DFT results

titanium diantimonide(101) slab in I4/mcm, 10.8 Å film / PET-OMAD-S (machine-learned potential) / specific surface energy: 0.99 J/m2
cesium triiodide in Pnma / PET-OMAD-S (machine-learned potential) / cell volume per atom: 46.2 Å³ per atom; vs measured: volume 47.45 Å³/atom (diffraction)
In₂SbGa₆Al₃P₁₂ in C2 / PET-OMAD-S (machine-learned potential) / elastic Debye temperature θD: 313.5 K
C54 TiGe2 in Fddd, (010) surface, 10.8 Å film / PBE / vacuum work function: 4.54 eV
InAlNSb in P3m1 / PBEsol / lowest zone-centre optic mode frequency (negative when imaginary): 60.22 1/cm
calcite CaCO3 in R-3c, neutral Li interstitial, 40-atom cell / PBEsol / net spin magnetic moment per cell: 1 μB / maximum atom-resolved spin moment: 0.190 μB
AuCuSnBi intermetallic in P3m1, In-on-Sn substitution, 1 in 9 / PBE+D3 / density of states within about 0.4 eV of the Fermi energy: 0.373 states/eV per atom
Hf₂ZrSnTi₄O₁₆ in C2 / r2SCAN / CBM effective mass: 2.15 m0
lead cadmium sulfide (Pb₃CdS₄) in R3̄m, (112̄0) surface, 6.2 Å film / PBE / ionization potential: 4.78 eV
ordered GaAl₀.₅In₀.₅O₃ in R3 / AM05 (remark: doubtful: it includes the strain energy of another functional's geometry) / ΔE_mix vs. R32 GaAlO₃ and R32 GaInO₃: 4.509 meV per atom
TaTi₅C₄Si₂ in P3m1, Ga-on-Si substitution (12-fold site), 16.7% Ga / PBEsol / density of states within about 0.4 eV of the Fermi energy: 0.301 states/eV per atom
ordered Hf₀.₅Zr₀.₅Nb₂CN₂ in C2/m / WC (remark: doubtful: it includes the strain energy of another functional's geometry) / ΔE_mix vs. Immm ZrNb₂CN₂ and Immm HfNb₂CN₂: 0.048 meV per atom